[optB88-vdW+U] Ge2ZrTiO8 (space group Imm2): calculated band gap = 2.04 eV
[PBEsol] SrFeCoSi2 (space group I-4m2), +1.5% biaxial strain parallel to (001): DOS within ~0.2 eV of EF = 0.592 states/eV per atom, strain energy per atom = 5.372 meV per atom, mean in-plane stress (negative in compression) = 3.570 GPa
[PET-OMAD-S (machine-learned potential)] Y2SiS (space group P4/mmm): lowest zone-center optical phonon frequency (negative if imaginary) = 107.4 1/cm
[HSE06] Ba2AuP (space group Fm-3m), +1.5% biaxial strain parallel to (111), zero out-of-plane strain: calculated band gap = 1.01 eV
[PBEsol] Ga2Al3Bi5 (space group I-4m2): incompressibility = 43 GPa
[HSE06] TiFeO3 (space group Amm2) (remark: doubtful): calculated band gap = 1.45 eV
[HSE06] TiRh2 (space group Cmmm): lowest zone-center optical phonon frequency (negative if imaginary) = 93.75 1/cm
[r2SCAN] HfZrRuZn (space group I4/mmm): ΔHf = -0.50 eV/atom
[MACE-MPA-0 (machine-learned potential)] BaMgZnGa2 (space group I-4m2): C44 = 31.52 GPa, VRH Poisson's ratio = 0.247, polycrystalline longitudinal sound velocity = 3.646 km s⁻¹, transverse elastic wave velocity in the polycrystal = 2.114 km s⁻¹, Debye temperature from elastic wave velocities = 240.4 K
[MS2] KBiSSe (space group R3m) (remark: doubtful: it includes the strain energy of another functional's geometry): ΔHf = -0.83 eV/atom
[PET-OMat-S (machine-learned potential)] Mg4ZnS2Se3 (space group Imm2): ΔHf = -1.19 eV/atom
[r2SCAN] Pd3CuNi2In6 (space group R-3), in the unit cell of Pd3CuAu2In6: mean nearest-neighbor separation = 2.681 Å, mean bond length between the Ni site and its 8 nearest neighbours = 2.717 Å
[r2SCAN] Y3Ag2Al (space group P-3m1): volume = 23.9 Å3/atom
[r2SCAN] hcp Ni, shear strain of +1.5% between the [1-100] and [11-20] directions: calculated band gap = 0.00 eV [measured: unstrained Ni (phase not stated): band gap 0 eV (a metal, no gap)]
[PBEsol] RbZnAs (space group P-6m2): volume = 27.7 Å3/atom
[DD-RSH-CAM] mazorite (Ba3P2O8): calculated band gap = 9.22 eV
[PBEsol] CsRbNa2S2 (space group P4mm): static εr = 9.2
[r2SCAN+D3(BJ)] RbGaSbH (space group P3m1): direction-averaged hole mass mh (harmonic mean) = 0.140 m_0
[MACE-MPA-0 (machine-learned potential)] InAlPSb (space group R3m), uniaxially strained by -1.2% along [1-100]: volume = 27.6 Å3/atom
[LDA] W2N (space group P6_3/mmc), +3% biaxial strain parallel to (10-10): DOS within ~0.2 eV of EF = 0.570 states/eV per atom, strain energy per atom = 37.57 meV per atom, mean in-plane stress (negative in compression) = 16.68 GPa
[OFR2] CoTeO (space group P4/nmm): calculated band gap = 0.00 eV
[AM05] Ca3S2Se (space group P-3m1) (remark: doubtful: it includes the strain energy of another functional's geometry): ΔHf = -2.18 eV/atom
[AM05] Y3ScGe4 (space group Cm): calculated band gap = 0.00 eV
[r2SCAN] Mg2CdN2 (space group C2/m), in the unit cell of Mg2ZnN2 (remark: without LO-TO splitting): top zone-centre optical mode = 751 1/cm
[LDA] ZrTaWMo (space group Pm): DOS within ~0.2 eV of EF = 0.991 states/eV per atom, mean Fermi velocity ⟨vF⟩ = 4.454 10⁵ m/s
[PBEsol] TiTaCu4 (space group Immm) (remark: doubtful: it relaxed to a cell whose proportions differ from the given one's by over 8%): DOS within ~0.4 eV of EF = 0.416 states/eV per atom, largest normal-mode wavenumber at the simulation cell's Brillouin-zone center = 307.7 1/cm
[SCAN+rVV10] NiAs-type IrSn: volume = 18.8 Å3/atom [measured: volume 19.05 Å³/atom (diffraction)]
[rVV10] Sn3Pt2S8Se2 (space group P3m1), uniaxially strained by -1% along [11-20]: strain energy per atom = 0.806 meV per atom, uniaxial stress (tension positive) = -1.158 GPa
[PBEsol] InAl5N6 (space group R3): Debye temperature from elastic wave velocities = 746.0 K
[HSE06] SnPbGe4 (space group Imm2): DOS within ~0.2 eV of EF = 0.095 states/eV per atom, Voigt–Reuss–Hill shear modulus = 33.76 GPa, aggregate Young's modulus Y (VRH) = 83.68 GPa, VRH Poisson's ratio = 0.239, polycrystalline longitudinal sound velocity = 3.986 km s⁻¹, transverse elastic wave velocity in the polycrystal = 2.333 km s⁻¹
[optB88-vdW] MgHg2ZnTe4 (space group P3m1), shear strain of +3.38% between the [11-20] and [0001] directions: strain energy per atom = 1.161 meV per atom, shear stress component = 0.324 GPa
[r2SCAN+rVV10] Pb3Sn2Se2Te3 (space group Imm2): volume = 31.2 Å3/atom